| formula | symmetry | observed | functional | remark | net spin moment [μ_B/atom] |
|---|---|---|---|---|---|
| AgYbSb | Pnma | - | r²SCAN+rVV10 | - | 0.0 |
| NiLiF3 | Pnma | - | r2SCAN | - | 0.0 |
| RhNiTe4 | C2/m | - | r²SCAN+rVV10 | - | 0.0 |
| MnRbF4 | P4/mmm | - | r²SCAN+U | - | 0.0 |
| SnIn3Ni2 | Fmm2 | - | r2SCAN | - | 0.0 |
| CrLiSe2 | I41/amd | - | PBE | - | 0.8 |
| rhombohedral AgBiSe2 | R-3m | - | optB86b-vdW | - | 0.0 |
| MnLiSb | P4222 | - | r2SCAN | - | 0.0 |
| UCuAs2 | P4/nmm | saturation moment per atom = 0.3175 μB (single crystal, magnetisation) | r2SCAN | - | 0.0 |
| InBr | Pnma | - | PBE | - | 0.0 |
| MoCs3O3 | R-3 | - | r2SCAN | - | 0.0 |
| Au2SrO2 | I41/amd | - | r²SCAN+rVV10 | - | 0.0 |
| Au2Nb | P6/mmm | - | r2SCAN | - | 0.0 |
| CdCrF6 | R-3 | - | r2SCAN | - | 0.2 |
| HgKF3 | P4/mmm | - | r2SCAN | - | 0.0 |
| CsLi3N12 | C2/m | - | r2SCAN | - | 0.0 |
| InMg3NaTe5 | P21 | - | r²SCAN+rVV10 | - | 0.0 |
| Li2TeO3 | P-1 | - | r2SCAN | - | 0.0 |
| DyRhP | P-6m2 | - | r2SCAN | 4f moments left out | 0.0 |
| spinel cobalt orthotitanate | Fd-3m | - | r²SCAN+U+rVV10 | - | 0.9 |
| Mo2CaSrO6 | P21/m | - | r²SCAN+U | - | 0.0 |
| LaNaS4 | P4/nbm | - | r2SCAN | - | 0.0 |
| Ni4BP | P21/m | - | r2SCAN | - | 0.0 |
| Be5Ca4B2N8 | Cmm2 | - | PBE | - | 0.0 |
| TiAlCsO4 | F-43m | - | PBEsol | - | 0.0 |
| protoenstatite (magnesium metasilicate) | - | - | r2SCAN | - | 0.0 |
| YLi5O4 | Pmmn | - | r2SCAN | - | 0.0 |
| Na3Si5B37O15 | Cm | - | r²SCAN+rVV10 | - | 0.0 |
| Mg3CaBa2P4 | P-4m2 | - | HSEsol | - | 0.0 |
| NiCaGeH | P4/nmm | - | r2SCAN | - | 0.0 |
| In2CrAsTe3 | R3m | - | r2SCAN | the magnetic order is undecided | 0.0 |
| W8CsO24 | P-4m2 | - | r2SCAN | - | 0.0 |